DFT results

* TaZrLaO6 (P-31c), at the lattice parameters of LaTiTaO6: PBEsol theoretical smallest valence-to-conduction band gap at the same k-point 4.291 eV
* GaInScN3 (P3m1): MVS theoretical smallest valence-to-conduction band gap at the same k-point 2.608 eV
* BaLi2Te2 (P-3m1): r2SCAN theoretical smallest valence-to-conduction band gap at the same k-point 2.949 eV
* CdPb2S2Se (P-3m1), pressurized to 2 GPa: LDA theoretical smallest valence-to-conduction band gap at the same k-point 0.523 eV
* Cd3MgO4 (P-43m), +0.75% axial strain in the [110] direction: HSE06 theoretical smallest valence-to-conduction band gap at the same k-point 1.808 eV, ΔE vs. the undeformed cell 0.197 meV per atom, σ_uniaxial (tensile > 0) 0.557 GPa
* CaO2 (Cmcm): LDA theoretical smallest valence-to-conduction band gap at the same k-point 2.753 eV
* Sc2InYN4 (P4mm): M06-SX theoretical smallest valence-to-conduction band gap at the same k-point 1.706 eV
* Zn2CdMgS4 (I-42m), +0.75% axial strain in the [110] direction: r2SCAN theoretical smallest valence-to-conduction band gap at the same k-point 2.595 eV
* B3N2P (Imm2), ε_biax = -1.5% in the (100) plane, all other strains zero: GLLB-SC theoretical smallest valence-to-conduction band gap at the same k-point 1.299 eV
* PbCdP2 (I-42d), at the lattice parameters of CdGeP2: HISS theoretical smallest valence-to-conduction band gap at the same k-point 1.068 eV
* BiMgBaH (P3m1): HSE06 theoretical smallest valence-to-conduction band gap at the same k-point 2.247 eV
* HfSeH2 (R3m): GW (G0W0@HSE06) theoretical smallest valence-to-conduction band gap at the same k-point 1.673 eV
* Sn3BaO4 (P-62c): DD-r²SCANH+SOC theoretical smallest valence-to-conduction band gap at the same k-point 3.160 eV
* NaCsSe (P-6m2): DD-RSH-CAM theoretical smallest valence-to-conduction band gap at the same k-point 3.385 eV
* stannite-type ZnCu2SiTe4, ε_biax = +2.4% in the (100) plane, all other strains zero: HISS+SOC theoretical smallest valence-to-conduction band gap at the same k-point 1.172 eV, ΔE vs. the undeformed cell 11.08 meV per atom, mean biaxial stress (tension positive) 2.628 GPa [experimental value: unstrained ZnCu2SiTe4 (stannite, I-42m): band gap 1.47 eV (300 K, direct)]
* BiBa4AsO8 (Cmmm), at the lattice parameters of Ba4BiSbO8: rev-vdW-DF2 theoretical smallest valence-to-conduction band gap at the same k-point 1.770 eV
* chalcopyrite zinc germanium diarsenide, -2% axial strain in the [100] direction: PBEsol+D3(BJ) theoretical smallest valence-to-conduction band gap at the same k-point 0.337 eV [experimental value: unstrained ZnGeAs2 (chalcopyrite, I-42d): band gap 1.15 eV (at Γ)]
* Ga2AlN3 (I-4m2), -2.25% biaxial strain in the (110) plane: DD-RSH-CAM theoretical smallest valence-to-conduction band gap at the same k-point 4.429 eV [experimental value: Ga2AlN3 (alloy, P63mc): band gap 4.09 eV (film, photoluminescence peak)]
* BaSr2S3 (P-3m1): HSE06 theoretical smallest valence-to-conduction band gap at the same k-point 3.662 eV
* Zn2CdS3 (I-4m2), -1.5% isotropic strain within the (001) plane: evGW0@r²SCAN theoretical smallest valence-to-conduction band gap at the same k-point 3.026 eV
* In2P2S2Te5Se (P1), +1% axial strain in the [010] direction: DD-RSH-CAM theoretical smallest valence-to-conduction band gap at the same k-point 1.547 eV
* zinc zirconate (R-3), at the lattice parameters of ZnTiO3: HSE06 theoretical smallest valence-to-conduction band gap at the same k-point 5.611 eV
* Sn2Ge3SiN8 (R3m): r²SCANh theoretical smallest valence-to-conduction band gap at the same k-point 2.735 eV
* Zn2Mg3Se2Te3 (R3m), +2% isotropic strain within the (10-10) plane: DD-RSH-CAM theoretical smallest valence-to-conduction band gap at the same k-point 2.202 eV